{"compound": "VMnNaF₆", "space_group": "P4₂nm", "system": "+1% biaxial strain in the (001) plane", "method": "LAK", "largest local spin magnetic moment μ_spin [μ_B]": 4.603}
{"compound": "ZnCd₂STe₂", "space_group": "P3m1", "method": "MACE-MPA-0+D3(BJ) (machine-learned potential)", "average volume per atom [A^3/atom]": 30}
{"compound": "TiSi3O8", "space_group": "Cmmm", "method": "DFT-PBEsol", "average volume per atom [A^3/atom]": 9}
{"compound": "Mo₂S₂SeTe", "space_group": "P3m1", "system": "-1% biaxial strain in the (0001) plane", "method": "rev-vdW-DF2", "strain energy per atom [meV/atom]": 2.918, "⟨σ∥⟩ (tension positive) [GPa]": -2.268}
{"compound": "Al₆Re", "space_group": "Cmcm", "method": "TPSS", "calculated energy gap [eV]": 0.0, "experiment": "band gap 0 eV (a metal, no gap)"}
{"compound": "Cd3Zn3P4", "space_group": "P-42m", "method": "PET-OMat-S (machine-learned potential)", "average volume per atom [A^3/atom]": 22}
{"compound": "gupeiite (triiron silicide)", "method": "DFT-r2SCAN", "magnetic moment [Bohr magnetons per atom]": 1.6, "experiment": "saturation moment per atom 1.21 μB (D0_3 (AlFe3 type), 6.5 K)"}
{"compound": "BeTeO4", "space_group": "I-4", "system": "+5.4% shear strain between [100] and [001]", "method": "DFT-r2SCAN", "strain energy per atom [meV/atom]": 2.656, "τ [GPa]": 1.077}
{"compound": "Tl₉Sb₂AsS₉", "space_group": "P3m1", "system": "+3% biaxial strain in the (11-20) plane, other dimensions held", "method": "PET-OMAD-S (machine-learned potential)", "strain energy per atom [meV/atom]": 6.480, "⟨σ∥⟩ (tension positive) [GPa]": 1.172}
{"compound": "hexagonal cadmium monosulfide", "method": "DFT-PBEsol", "mass density [g/cm³]": 4.832, "average nearest-neighbour interatomic distance [angstrom]": 2.525, "a [angstrom]": 4.130, "c [angstrom]": 6.722, "mean distance between the sulfur site and the 4 closest atoms [angstrom]": 2.526, "experiment": "density 4.82 g/cm³ (hexagonal, 298 K), a = 4.15, c = 6.73 Å (greenockite (wurtzite))"}
{"compound": "NbHf₂Sc", "space_group": "Pmm2", "system": "-3% biaxial strain in the (001) plane, other dimensions held", "method": "DFT-PBEsol", "average nearest-neighbour interatomic distance [angstrom]": 2.913, "minimum distance from Nb to its nearest neighbors [angstrom]": 2.883, "maximum distance from Nb to its first-shell neighbors [angstrom]": 3.125}
{"compound": "ZrHfN₂", "space_group": "P4/mmm", "system": "+2% uniaxial strain along [100], other dimensions held", "method": "DFT-PBEsol", "electronic density of states near the Fermi level (within about 0.2 eV) [states/eV per atom]": 0.311, "average Fermi velocity [10⁵ m/s]": 10.03, "strain energy per atom [meV/atom]": 6.492, "uniaxial stress (+ tensile, − compressive) [GPa]": 9.045}
{"compound": "In2GaAlO6", "space_group": "P-6m2", "system": "-1% biaxial strain in the (11-20) plane", "method": "HSE06@PBE", "calculated lowest direct band-gap energy E_dir [eV]": 3.859}
{"compound": "Ni6Ge2P", "space_group": "P-62m", "system": "+2% biaxial strain in the (0001) plane", "method": "DFT-PBEsol", "average volume per atom [A^3/atom]": 11}
{"compound": "cubic cadmium(II) telluride", "method": "HSE06@PBE", "calculated lowest direct band-gap energy E_dir [eV]": 1.458, "experiment": "band gap 1.45 eV (cubic)"}
{"compound": "Pd₂Pt₂GeSi₃", "space_group": "Pm", "system": "-3% uniaxial strain along [001]", "method": "DFT-r2SCAN", "calculated energy gap [eV]": 0.0}
{"compound": "cubic perovskite strontium titanium trioxide", "method": "DFT-PBE", "calculated lowest direct band-gap energy E_dir [eV]": 2.221, "experiment": "smallest direct gap 3.77 eV (cubic perovskite, single crystal, 300 K, spectroscopic ellipsometry)"}
{"compound": "caesium dibromochloride", "space_group": "P4/mmm", "method": "DFT-PBEsol", "remark": "doubtful", "hole eff. mass (directional harmonic avg.) [m₀]": 2.295}
{"compound": "TiPTe₃", "space_group": "R-3", "method": "PBE+D3(BJ)", "magnetic moment [Bohr magnetons per atom]": 0.2}
{"compound": "Pb3WS6", "space_group": "Fm-3m", "method": "DFT-r2SCAN", "mass density [g/cm³]": 6.414, "average nearest-neighbour interatomic distance [angstrom]": 2.630, "a [angstrom]": 10.11, "d_avg (Pb site to first-shell neighbours) [angstrom]": 3.404}
{"compound": "ZnAgBe₄", "space_group": "F-43m", "method": "DFT-PBEsol", "calculated energy gap [eV]": 0.0}
{"compound": "Sc₂YLaO₆", "space_group": "P4/mmm", "method": "DFT-PBE", "hole eff. mass (directional harmonic avg.) [m₀]": 0.721}
{"compound": "Hf₂SrBaO₆", "space_group": "P4/mmm", "system": "+4.5% shear strain between [110] and [001]", "method": "DFT-r2SCAN", "strain energy per atom [meV/atom]": 8.417, "τ [GPa]": 4.245}
{"compound": "Ti₃TaC₄", "space_group": "P-43m", "method": "PET-OMat-S (machine-learned potential)", "average volume per atom [A^3/atom]": 14}
{"compound": "spinel iron thiochromite", "system": "-1% biaxial strain in the (001) plane", "method": "DFT-PBE", "remark": "not the ground state", "largest local spin magnetic moment μ_spin [μ_B]": 3.105, "strain energy per atom [meV/atom]": 1.538, "⟨σ∥⟩ (tension positive) [GPa]": -1.225, "experiment": "unstrained FeCr2S4 (Fd-3m): ordered moment 4.2 μB (powder, for Fe, neutron diffraction)"}
{"compound": "K₃Rb₂Cl₅", "space_group": "C2/m", "system": "+1% biaxial strain in the (001) plane", "method": "SevenNet-0+D3(BJ) (machine-learned potential)", "strain energy per atom [meV/atom]": 0.548, "⟨σ∥⟩ (tension positive) [GPa]": 0.308}
{"compound": "TaGaBa₄O₈", "space_group": "C2/m", "method": "DFT-PBEsol", "remark": "doubtful: it includes the strain energy of another functional's geometry", "E_form [eV/atom]": -2.8}
{"compound": "Al₄Te₂SeS", "space_group": "Cm", "method": "PET-OMAD-S (machine-learned potential)", "E_form [eV/atom]": -0.3}
{"compound": "Mn₁₉Pr₅B₂C₄", "space_group": "P6/mmm", "method": "DFT-PBE", "average volume per atom [A^3/atom]": 13}
{"compound": "MgCoBO4", "space_group": "Ccc2", "method": "PBE+U", "magnetic moment [Bohr magnetons per atom]": 0.0}
{"compound": "NdYO₃", "space_group": "P3m1", "method": "DFT-PBE", "largest local spin magnetic moment μ_spin [μ_B]": 2.799}
{"compound": "bcc Fe", "space_group": "Im-3m", "method": "DFT-PBEsol", "bulk modulus B0 [GPa]": 224, "experiment": "bulk modulus 160 GPa (approximate)"}